First-principles data

When the rutile HfO2 (001) surface (P42/mnm, no. 136) (d_slab = 14.6 Å) is calculated with GGA-PBE, the calculated bandgap is 3.58 eV. Experimentally, bulk HfO2 (monoclinic, P21/c) has a band gap of 5.7 eV.
When the ordered NaCl0.2Br0.8 (100) surface (I4/mmm, no. 139) (d_slab = 8.4 Å) is calculated with HSE, the calculated bandgap is 4.78 eV.
We ran rVV10 on a sheet of GaS (R-3m) (3 layers) and found that its calculated bandgap is 1.40 eV. As measured, GaS (3-layer polytype, R-3m) has a band gap of 2.55 eV (film, room-temperature photoluminescence).
When MgSiN2 (P3m1) is calculated with HSEsol, the calculated bandgap is 2.72 eV. As measured, MgSiN2 (Pna21) has a band gap of 5.6 eV (X-ray emission and absorption).
We ran PBEsol+D3(BJ) on Rb2KAsCl5F (I4mm, no. 107) and found that its calculated bandgap is 3.43 eV.
When B2 AlRu (Pm-3m) is calculated with GGA-PBEsol, the calculated bandgap is 0.00 eV. Experiment gives it a band gap of 0 eV (metallic, no gap).
When LuInO3 (R-3) is calculated with HSE06@PBE, the calculated bandgap is 4.54 eV.
We ran PBE+D3(BJ) on BiSbTe3 (R3m, no. 160) (remark: doubtful: the gap is so narrow that the bands may be crossed or inverted) and found that its calculated bandgap is 0.10 eV.
When ordered Sn0.5Ge0.25Si0.25 (C2, no. 5) is calculated with r²SCAN (remark: doubtful: so small a gap may close between the k-points), the calculated bandgap is 0.02 eV.
We ran PBE0 on In4SeS3 (R3m) and found that its calculated bandgap is 1.93 eV.
We ran GGA-PBE on HfZrSiO6 (P1) and found that its calculated bandgap is 4.79 eV.
We ran HSE06@PBE on the Cd2ZnSeTe2 (11-20) surface (P3m1, no. 156) (d_slab = 4.4 Å) and found that its calculated bandgap is 2.77 eV.
When Ta2O5 (Cmmm, no. 65) is calculated with PBE0@PBE, the calculated bandgap is 4.65 eV. As measured, Ta2O5 (phase not stated) has a band gap of 3.85 eV (crystalline).
We ran PBEsol+D3(BJ) on the fluorite-type SrF2 (111) surface (d_slab = 6.7 Å) and found that its calculated bandgap is 6.96 eV.
When Ba2HfO4 (I4/mmm, no. 139) is calculated with LDA, the calculated bandgap is 3.34 eV.
We ran r2SCAN+rVV10 on the W2Ga5 (100) surface (P4/mbm, no. 127) (d_slab = 13.6 Å) and found that its calculated bandgap is 0.00 eV.